Simulation summary

CaIrO3-type diiron trioxide, -1.6% biaxial strain in the (001) plane by GGA-PBEsol (remark: doubtful) → average volume per atom 8.4 Å³/atom [experiment: unstrained Fe2O3 (R-3c): volume 10.09 Å³/atom (diffraction)]